Simulation summary

Mn₇O₁₀V₂ [P-1, No. 2] | r2SCAN+U | volume 11.0 Å³/atom
K₄MgO₁₂Te₃ [Im-3m, No. 229] | DFT (r2SCAN) | net magnetic moment 0.00 μB/atom
Be₃CdTe₄ [I-42m, No. 121] | DFT (PBE) | formation energy -0.34 eV/atom
Gd2O2Br [I4/mmm] | r2SCAN+rVV10 | calculated least direct gap 1.26 eV
Cr3Ir [P63/mmc], no spin | DFT (r2SCAN) | volume 12.2 Å³/atom; vs expt.: Cr3Ir (Pm-3n): volume = 12.85 Å³/atom (diffraction)
Cl₁₈K₂MnNb₆ [R-3, No. 148] | r2SCAN+U (remark: the magnetic order is undecided) | largest atomic moment 4.55 μB | magnetisation 0.09 T | lead of parallel spins over the best other order 0.0 meV per magnetic atom
Rb2Ba2Sr2W2O11 [C2] | DFT (r2SCAN) | density 6.23 g/cm³ | cohesive energy 5.70 eV/atom
Al₇Nb [P4/mmm, No. 123] | DFT (r2SCAN) | density 3.68 g/cm³ | cohesive energy 4.09 eV/atom | states at Fermi level 0.45 per eV per atom
NbO₃Tl [Ima2, No. 46] | r2SCAN with spin-orbit coupling | spin splitting at the valence edge in r2SCAN 11 meV | spin splitting at the conduction edge in r2SCAN 0.000 meV | Rashba coefficient of the conduction edge in r2SCAN 0.05 eV Å | valley splitting of the valence edge in r2SCAN 11 meV
Ni₃O₆Sr [R3, No. 146] | r2SCAN+rVV10 | largest atomic moment 1.39 μB | magnetisation 0.00 T | lead of parallel spins over the best other order -24 meV per magnetic atom
Ba₂KSi₃Zn₃ [P-62m, No. 189] | DFT (PBE) | net magnetic moment 0.00 μB/atom
Li₂NaP₃Zn₃ [R3m, No. 160], gap: HSE06, wavelength: 589, thickness: 500 | r2SCAN with independent particles and HSE06's gap, at 589 nm | refractive index at 589 nm 3.41 | birefringence at 589 nm 0.169
EuMgZn [Pnma, No. 62] | DFT (PBE) | shear modulus 13 GPa | Young's modulus 34 GPa
Cd₂SiTe₄ [I-4, No. 82] | hybrid DFT (HSE06) | calculated band gap 1.84 eV
B₂Hg₃O₆ [R-3c, No. 167] | r2SCAN+rVV10 | formation energy -1.45 eV/atom
baddeleyite-type FOSc | hybrid DFT (HSE06) | calculated least direct gap 6.55 eV
F₄MnPd [P-42₁m, No. 113] | r2SCAN+U | calculated least direct gap 1.66 eV
Ta₅Zn₁₈ [Pmmm, No. 47], no spin | DFT (r2SCAN) | calculated band gap 0.00 eV
ordered Hg₀.₅Cd₀.₅S [I-42d, No. 122] | a fit to the RPA's screening (on r2SCAN's bands) | inverse range of the screening 1.21 Å⁻¹
Cd₃CsLuTe₅ [R3m, No. 160] | DFT (r2SCAN) | density 5.78 g/cm³ | cohesive energy 2.90 eV/atom
HfLi₂O₆Te [R3, No. 146] | PBEsol, quasi-harmonic to first order | mean linear thermal expansion at 300 K by PBEsol 10.8 10⁻⁶/K | mean linear thermal expansion from 300 to 1000 K by PBEsol 13.0 10⁻⁶/K | mean Grüneisen parameter at 300 K by PBEsol 1.41 | thermal pressure coefficient at 300 K by PBEsol 4.10 MPa/K
corundum-type Ga₂O₃ | DFT (PBE) | bulk modulus 200 GPa; vs expt.: bulk modulus = 220 GPa (powder, synchrotron X-ray diffraction in a diamond-anvil cell)
CaCl₂F₈ [P4/mcc, No. 124] | DFT (r2SCAN) | formation energy -1.60 eV/atom
Be₂CaSe₃ [Cmc2₁, No. 36] | r2SCAN+rVV10 | volume 21.3 Å³/atom
Pt₅Sn₅Th₃Zr₂ [R3m, No. 160] | DFT (r2SCAN) | volume 24.3 Å³/atom
Cl₆CrMo [Fdd2, No. 43] | r2SCAN+U+rVV10 | calculated least direct gap 2.31 eV
AgCs₂Sb [Cmcm, No. 63] | DFT (r2SCAN) | density 4.84 g/cm³ | cohesive energy 2.20 eV/atom
NaNi2F8 [P-1] | r2SCAN+rVV10 | volume 11.5 Å³/atom
CoU [I2₁3, No. 199] | DFT (r2SCAN) | calculated band gap 0.00 eV
Ba₃BrCrTe₄ [I4/mcm, No. 140] | DFT (PBE) | largest atomic moment 2.82 μB | magnetisation 0.00 T | lead of parallel spins over the best other order -3 meV per magnetic atom
Ba₂CuO₄Pd [Pmmm, No. 47] | DFT (r2SCAN) | volume 15.5 Å³/atom
alpha-FeMoO4 [C2/m] | r2SCAN+U | formation energy -1.84 eV/atom; vs expt.: formation enthalpy = -1060.2 kJ/mol (monoclinic, 298 K)